TiTa2Ge2Si4 (C2) was studied in PBE, where its volume equals 15 Å3/atom. orthorhombic AgAl5 (Pmmn, orthorhombic) (at 1.5 GPa) was studied in r2SCAN, where its volume equals 16 Å3/atom. tetragonal GeBi2S2Te2 (I-4m2, tetragonal) (at 2 GPa) was studied in PBEsol, where its volume equals 28 Å3/atom. Hf2Si3C5 (P3m1) (+2% biaxial strain in the (11-20) plane) was studied in PET-OMAD-S+D3(BJ) (machine-learned potential), where its volume equals 13 Å3/atom. Within PBEsol, orthorhombic In2TeS (Fmmm, orthorhombic) (at 1 GPa) is found to have a volume of 27 Å3/atom. rhombohedral LaBiFe2O6 (R32, rhombohedral) was studied in PET-OMat-S (machine-learned potential), where its volume equals 12 Å3/atom. trigonal GaB5N4P2 (P3m1, trigonal) was studied in PBE+D3(BJ), where its volume equals 12 Å3/atom. Within PET-MAD-S 1.6 (machine-learned potential), trigonal Ga4Sb3As (P3m1, trigonal) is found to have a volume of 27 Å3/atom. Within GFN1-xTB (tight binding), rutile titanium dioxide (P4_2/mnm, tetragonal) is found to have a volume of 9 Å3/atom. In the lab, it shows a volume of 10.40 Å³/atom (diffraction). Within PET-OMat-S (machine-learned potential), orthorhombic Re3B (Cmcm, orthorhombic) (uniaxial strain ε = -1% along [100]) is found to have a volume of 13 Å3/atom. Measurements on unstrained Re3B (Cmcm) find a volume of 12.21 Å³/atom (diffraction). Within rev-vdW-DF2, orthorhombic AgLiTa2S6 (Cmmm, orthorhombic) (at 3 GPa) is found to have a volume of 19 Å3/atom. orthorhombic cadmium indium sulfide (Aem2, orthorhombic) was studied in r2SCAN, where its volume equals 26 Å3/atom. As measured, CdIn2S4 (Fd-3m) has a volume of 22.48 Å³/atom (diffraction). Within PBEsol, AuGaAl (F-43m) (+1.5% biaxial strain in the (001) plane) is found to have a volume of 18 Å3/atom. KBBF (KBe2BO3F2) (R32, rhombohedral) was studied in PBE, where its volume equals 12 Å3/atom. As measured, it has a volume of 11.78 Å³/atom (diffraction). Within PBEsol+D3, CdZnTe2 (P3m1) is found to have a volume of 30 Å3/atom. Within PBE, monoclinic WGePbO6 (P2, monoclinic) is found to have a volume of 23 Å3/atom. CaCu5-type SrCu5 (P6/mmm, hexagonal) (under biaxial strain of -2% in the (0001) plane) was studied in PBEsol, where its volume equals 15 Å3/atom. Experiment gives unstrained SrCu5 (P6/mmm) a volume of 16.21 Å³/atom (diffraction). Within Tersoff (force field), SiO2 (P6222) is found to have a volume of 14 Å3/atom. As measured, SiO2 (P6222) has a volume of 13.23 Å³/atom (diffraction). Within PBE+D3(BJ), rhombohedral Al4C2Sn (R3m, rhombohedral) (at 4 GPa) is found to have a volume of 15 Å3/atom. trigonal TaSiC2 (P3m1, trigonal) (ordered P3m1 structure with 12% unlike-atom pairs) was studied in PBEsol, where its volume equals 12 Å3/atom. Within PET-OMat-S+D3(BJ) (machine-learned potential), BaPbTi2O6 (I4mm) (-0.8% biaxial strain in the (001) plane) is found to have a volume of 13 Å3/atom. Within PET-OMat-S (machine-learned potential), InGaSb2 (P3m1) is found to have a volume of 33 Å3/atom. hexagonal LaNi6Sn6 (P6/mmm, hexagonal) was studied in PBE, where its volume equals 18 Å3/atom. monoclinic LuScTa2Se8 (Cm, monoclinic) was studied in PBEsol, where its volume equals 26 Å3/atom.